Q: What does r²SCAN give for an isolated sheet of ordered YCI0.5Br0.5 (uniaxial ε = +2% along the shortest lattice translation)?
A: The calculated E_g is 0.00 eV.

Task: estimate the HSEsol result for monoclinic As2GaN3 (Pm).
Answer: calculated E_g 0.00 eV

Task: estimate the rev-vdW-DF2 result for monoclinic ordered AlTe0.25Se0.375S0.375 (Cm) ((100) biaxial strain, ε_∥ = -2.25%, ε_⊥ = 0).
Answer: calculated E_g 0.86 eV

Q: What does HSE06@PBE give for rhombohedral ordered Ge0.5Si2.5N4 (R-3m) ((0001) biaxial strain, ε_∥ = +1.5%, ε_⊥ = 0)?
A: The calculated E_g is 3.49 eV.

Q: What does BLYP give for trigonal ordered Cd0.25Zn0.75O (P3m1) (in the unit cell of MgZn3O4)?
A: The calculated E_g is 0.38 eV.
When Cd0.25Zn0.75O (alloy, P63mc) is measured, the band gap is 2.46 eV (film, near-band-edge luminescence).

Task: estimate the GGA-PBE result for a sheet of As4S3Se3.
Answer: calculated E_g 0.74 eV

Task: estimate the r²SCAN result for rock-salt cadmium(II) oxide (under 16 GPa).
Answer: calculated E_g 0.22 eV
Measurements on CdO (Fm-3m) find an optical gap of 2.3 eV (undoped).

Q: What does HSE give for tetragonal SrPbSnTiO6 (I-4) (-0.75% (100) biaxial strain)?
A: The calculated E_g is 4.28 eV.

Q: What does optB88-vdW give for trigonal ZnAl2GeO6 (P-3m1) (in the unit cell of ZnAl2SnO6)?
A: The calculated E_g is 0.00 eV.

Task: estimate the vdW-DF2 result for rhombohedral Sn3Ge2C9 (R3m) (under 0.5 GPa).
Answer: calculated E_g 0.00 eV

Q: What does revPBE give for cubic cuprous chloride (Fm-3m)?
A: The calculated E_g is 0.21 eV.
As measured, CuCl (phase not stated) has a band gap of 3.4 eV (4.2 K, direct, at liquid helium temperature).

Task: estimate the GGA-PBEsol result for trigonal SnZn3O4 (P3m1) (under 4 GPa).
Answer: calculated E_g 0.00 eV

Task: estimate the PBEsol0 result for orthorhombic germanium(IV) sulfide (Ibam).
Answer: calculated E_g 3.60 eV
In the lab, GeS2 (amorphous) shows an optical gap of 3.07 eV.

Q: What does r²SCAN give for orthorhombic ordered Cd0.8Zn0.2Te (Imm2) (-2% (001) biaxial strain)?
A: The calculated E_g is 1.20 eV.
Experimentally, Cd0.8Zn0.2Te (alloy, F-43m) has an optical gap of 1.57 eV (300 K, transmission cut-on energy, optical transmission).

Task: estimate the HSE06@PBE result for orthorhombic ordered Ga0.25Al0.75P0.25Sb0.25As0.5 (Amm2) (+3.6% (001) biaxial strain) (remark: doubtful: the k-points may have missed a band edge, or a crossing of bands).
Answer: calculated E_g 1.09 eV

Task: estimate the LDA result for trigonal PtNiSi3 (P3m1).
Answer: calculated E_g 0.00 eV